Task: estimate the GGA-PBEsol result for Ta5Nb in P2/m (-2.4% uniaxial strain along [001]).
Answer: DOS(EF) 1.316 states/eV per atom, E_strain 6.472 meV per atom and uniaxial stress σ (positive in tension) -4.341 GPa

Task: estimate the GGA-PBEsol result for a sheet of BiSbSe3.
Answer: E_vac − E_CBM 5.0 eV

Task: estimate the CHGNet 0.3.0 (machine-learned potential) result for the bismuth ruthenium oxide BiRuO3 in R3c (remark: doubtful: it relaxed to a cell whose proportions differ from the given one's by over 8%).
Answer: min. optical phonon freq. at Γ (imag. as negative) 59.86 1/cm

Task: estimate the PET-OMat-S (machine-learned potential) result for Au2In2Bi intermetallic in P3m1.
Answer: atomic volume 26 Å3/atom

Task: estimate the DFT-LDA result for AgCu2Al intermetallic in R3m (remark: doubtful: it includes the strain energy of another functional's geometry).
Answer: ΔHf -0.1 eV per atom

Q: What does GGA-PBEsol give for alpha-quartz SiO2 in P3221?
A: The calculated smallest direct gap is 5.991 eV.
Experimentally, SiO2 (P42/mnm) has an optical gap of 8.75 eV (single crystal, 290 K, optical absorption threshold).

Task: estimate the CHGNet 0.3.0 (machine-learned potential) result for the iron thallium telluride Fe3TlTe3 in P6_3/m (+1.6% [0001] uniaxial strain).
Answer: E_strain 0.614 meV per atom and uniaxial stress σ (positive in tension) 0.318 GPa

Task: estimate the r2SCAN meta-GGA result for rock-salt SnAs (at p = 4 GPa).
Answer: atomic volume 23 Å3/atom